First-principles data

| compound | space group | case | method | remark | result | measured |
|---|---|---|---|---|---|---|
| Tl2Rb3CsCl10 | Pmm2 | - | r2SCAN | doubtful: the cell and its end members may not have kept one structure | mixing enthalpy with respect to I4mm Cs2TlCl5 and I4mm Rb2TlCl5 0.739 meV per atom | - |
| Ir2SrGe2 | I4/mmm | (100) surface plane, 6.3 Å thin film | rVV10 | - | E_vac − EF 4.05 eV | - |
| Ti3TaRu2 | P4/mmm | Mo substituting for Ta, 1 in 4 | r2SCAN | - | electronic density of states near the Fermi level (within about 0.4 eV) 0.628 states/eV per atom | - |
| Mg2SeTe | R3m | (11-20) surface plane, 15.3 Å thin film | r2SCAN | - | ionization potential 5.97 eV | - |
| Pt5Mo | P-62m | - | r2SCAN | - | lattice parameter along the a axis 4.809 Å; unit-cell edge length c 4.570 Å | - |
| Y2Ir6B | Fm-3m | - | HSE06 | - | formation energy per atom -0.79 eV per atom | - |
| Bi2Si2O7 | C2/m | - | SevenNet-0+D3(BJ) (machine-learned potential) | - | average volume per atom 14.0 Å³ per atom | - |
| Zr4C2TeSe | P-6m2 | (11-20) surface plane, 8.7 Å thin film | HSE06 | - | E_vac − EF 3.66 eV | - |
| BaGeOsO6 | P312 | (11-20) surface, 5.2 Å film | r²SCAN+rVV10 | doubtful: it includes the strain energy of another functional's geometry | surface energy 0.50 J m-2 | - |
| Rh3MnSc2 | Cmmm | (010) surface plane, 6.6 Å thin film | HSEsol | doubtful: it includes the strain energy of another functional's geometry | surface energy 2.17 J m-2 | - |
| Al5Ga3As3Sb5 | Cm | S_As (site 1 of 3), 1 out of 9 | SG4 | - | calculated occupied-unoccupied gap 0.000 eV | - |
| delafossite AgAlO2 | R-3m | Cd substituting for Ag, 1 in 7 | LDA | - | calculated largest gap near EF 0.930 eV; calculated occupied-unoccupied gap 0.000 eV | undoped AgAlO2 (R-3m): optical gap 3.6 eV (powder, diffuse reflectance) |
| Ir6Mo5Ta | Pmm2 | - | r2SCAN | - | average volume per atom 15.0 Å³ per atom | - |
| Ni5Co | Cmmm | Pd_Ni (site 2 of 3), 1 out of 30 | PBEsol | - | electronic density of states near the Fermi level (within about 0.4 eV) 1.338 states/eV per atom; near-EF spin polarization -69.32 %; total spin moment per cell 29.68 μ_B; largest on-site spin moment 1.790 μ_B | - |
| RuNbGe | P-6m2 | (11-20) surface plane, 10.6 Å thin film | HSE06 | - | electronic density of states near the Fermi level (within about 0.2 eV) 0.582 states/eV per atom | - |
| Al3PtRu4Ti2 | R3m | (11-20) surface plane, 4.3 Å thin film | PBEsol | - | E_vac − EF 4.75 eV | - |
| ZrMgO3 | R-3 | (10-11) surface plane, 8.8 Å thin film | r2SCAN | - | surface energy 1.56 J m-2 | - |
| GaBAs2 | P3m1 | (11-20) surface, 3.7 Å film | PBEsol+D3(BJ) | doubtful: it includes the strain energy of another functional's geometry | surface energy 0.77 J m-2 | - |
| ZrHfC | P3m1 | N_C, 1 out of 9 | r2SCAN | - | lattice parameter along the a axis 3.298 Å; unit-cell edge length c 5.358 Å; avg. dopant–NN distance (6 neighbors) 2.272 Å; change in average atomic volume -0.745 % | - |
| Ca3TlN | Pm-3m | neutral Ca vacancy, 40-atom cell, from the pure elements | PBEsol | - | defect formation energy 2.82 eV | - |
| GaNiPtSc | P63mc | - | optPBE-vdW | - | calculated bandgap energy 0.00 eV | - |
| SnPt2S2Se4 | C2/m | neutral Pt-on-S antisite, 27-atom cell, from the pure elements | MACE-MPA-0 (machine-learned potential) | doubtful: it includes the strain energy of another functional's geometry | defect formation energy 1.23 eV | - |
| Ni3CuIr4 | Fmm2 | - | PET-OMat-S (machine-learned potential) | - | bulk modulus B0 249 GPa | - |
| ZrNbNiSi2 | C2/m | - | r2SCAN | - | separation of the closest pair of atoms 2.245 Å | - |
| KBr3 | R-3m | V_K^0, supercell size: 32 atoms | PBEsol | doubtful: the moment doesn't fit the electron count, so bands are partly filled on this k-mesh | total spin moment per cell 0.760 μ_B; largest on-site spin moment 0.036 μ_B | - |
| AlZn2Ca4 | R-3m | - | r2SCAN | - | average volume per atom 28.0 Å³ per atom | - |
| YK2SbTe4 | P2/m | - | r2SCAN | - | calculated largest gap near EF 1.484 eV; calculated occupied-unoccupied gap 1.484 eV | - |
| MnFePt2Ni2 | P1 | - | r2SCAN | doubtful | electronic density of states near the Fermi level (within about 0.4 eV) 0.928 states/eV per atom; largest on-site spin moment 3.781 μ_B | - |
| TiZr2O6 | P42/mnm | (001) surface plane, 14.1 Å thin film | OFR2 | - | EA 1.77 eV | - |
| Y8CuAs3Te4 | R-3m | P substituting for Te (site 1 of 2), 1 in 8 | r2SCAN | - | lattice parameter along the a axis 8.396 Å; unit-cell edge length c 20.80 Å; avg. dopant–NN distance (6 neighbors) 2.876 Å; change in average atomic volume -1.727 % | - |
| Al8Mn4Ca | Immm | Ca_Al^0 (12-fold site), 26-atom supercell, elemental reference states | PBEsol | doubtful: it relaxed to a cell whose proportions differ from the given one's by over 8% | defect formation energy 3.18 eV | - |
| C3NH5Br | P-1 | two-dimensional (2D) nanosheet, layer count 1 | LDA | - | calculated minimum direct band gap 3.743 eV | - |